Simulation summary

crystal & symmetry & system & theory & result & lab value \\
\hline
Hf4AlC2Bi & P-6m2 & - & r2SCAN meta-GGA & mean Bader basin volume (Hf) 14.2 Å³; mean Bader basin volume (Al) 24.8 Å³; mean Bader basin volume (C) 14.3 Å³; mean Bader basin volume (Bi) 28.4 Å³ & - \\
triclinic C26H34N2O4 & P1 & - & r2SCAN+rVV10 shifted to the HSE06 gap & refractive index at long wavelengths 1.67; electronic permittivity 2.79; refractive index at 589 nm 1.70; birefringence at long wavelengths 0.172; birefringence at 589 nm 0.193; Abbe number 35 & - \\
tetragonal YAu2InGa & P4/nmm & - & r2SCAN meta-GGA & shear modulus 25.6 GPa; Young's modulus 70.7 GPa; Poisson ratio 0.38; density 10.5 g/cm³; hydrostatic bulk modulus 98.7 GPa; universal anisotropy index 0.11 & - \\
Ca2LuRuO6 & C2/m & - & r2SCAN meta-GGA & volume 12.6 Å³ per atom & - \\
triclinic C24H18N6O2 & P-1 & - & HSE06 hybrid DFT & theoretical band gap 2.47 eV & - \\
hexagonal Ti3Nb3GeSi2 & P-62m & - & r2SCAN meta-GGA & shear modulus 90.5 GPa; Young's modulus 231 GPa; Poisson ratio 0.28; density 6.33 g/cm³; hydrostatic bulk modulus 174 GPa; universal anisotropy index 0.18 & - \\
orthorhombic TeO2 & Ima2 & - & r2SCAN meta-GGA & bulk modulus 34 GPa & TeO2 (tetragonal, P41212): bulk modulus 43.73 GPa (298 K, adiabatic, Hill average from single-crystal constants, ultrasonic pulse) \\
tetragonal ScHfFeCo & P4mm & - & r2SCAN meta-GGA & magnetisation 0.036 T; spin polarisation at Fermi level 30 % & - \\
monoclinic ReSbOF9 & P21/c & - & r2SCAN+rVV10 & volume 13.2 Å³ per atom & volume 14.71 Å³/atom (diffraction) \\
monoclinic C6H15BrN2O4 & P21 & - & r2SCAN+rVV10 & electron density of states mass 13 m_e; effective density of conduction states at 300 K 1.1e+21 per cm³; distance to the next conduction band 0.00 eV; hole mass 9.7 m_e; hole density of states mass 8.0 m_e; effective density of valence states at 300 K 5.7e+20 per cm³ & - \\
trigonal Mn12N5 & P-31m & - & r2SCAN meta-GGA & net moment 0.01 μB per atom & - \\
rhombohedral PdCrF6 & R-3 & - & r2SCAN+U & shear modulus 33.7 GPa; Young's modulus 82.8 GPa; Poisson ratio 0.23; density 4.73 g/cm³; hydrostatic bulk modulus 48.2 GPa; universal anisotropy index 2.5 & - \\
tetragonal BiIn3Te4 & I4/mmm & - & r2SCAN+rVV10 & states at Fermi level with spin-orbit coupling 0.54 per eV per atom & - \\
monoclinic C4H10N4O2 & P21/c & - & r2SCAN+rVV10 & distance to the next valence band 0.00 eV & - \\
rhombohedral K4YNp3Se8 & R-3m & - & r2SCAN+rVV10 & energy above hull 0.0 meV/atom; cohesive energy 4.65 eV/atom; density 5.51 g/cm³; formation energy with spin-orbit coupling -1.830 eV/atom & - \\
InSn2Br5 & I4/mcm & - & r2SCAN+rVV10 shifted to the HSE06 gap & refractive index at 589 nm (across c) 2.69; refractive index at 589 nm (along c) 2.56 & - \\
Sr2BiAlO6 & P21/c & - & r2SCAN meta-GGA & field gradient Vzz (Sr) -3.93 ×10²¹ V/m²; field gradient's asymmetry (Sr) 0.58; quadrupole coupling size (Sr) 29.0 MHz; highest NQR line (Sr) 4.70 MHz; field gradient Vzz (Bi) 1.52 ×10²¹ V/m²; field gradient's asymmetry (Bi) 0.18 & - \\
rhombohedral Ti2Ir3Sn2 & R3m & iridium-193 Mössbauer spectra & r2SCAN meta-GGA & mean isomer shift against Ir metal -0.06 mm/s & - \\
CaNiAs2O7 & P21/c & - & r2SCAN+U & nearest neighbours (As–O) 1.66 Å; nearest neighbours (Ni–O) 1.98 Å; nearest neighbours (Ca–O) 2.36 Å & - \\
orthorhombic Cs2PuCl5 & Pnma & - & r2SCAN+U & band centre from the valence band top (filled shells, Cl 3p) -2.63 eV & - \\
tetragonal Ba2Ag3AuIn4 & P-4m2 & - & r2SCAN meta-GGA & interband ε2 (3 eV) 5.0; interband ε2 (5 eV) 5.2 & - \\
Hf3ZrMn8 & R3m & - & r2SCAN meta-GGA & energy of formation -0.15 eV per atom & - \\
monoclinic SrAlF5 & C2/c & - & r2SCAN meta-GGA & energy above hull 46 meV/atom; cohesive energy 5.41 eV/atom; density 3.41 g/cm³ & - \\
monoclinic Pd5Zn & C2/m & - & r2SCAN meta-GGA & field gradient Vzz (Zn) 2.13 ×10²¹ V/m²; field gradient's asymmetry (Zn) 0.68; quadrupole coupling size (Zn) 6.30 MHz; highest NQR line (Zn) 1.76 MHz & - \\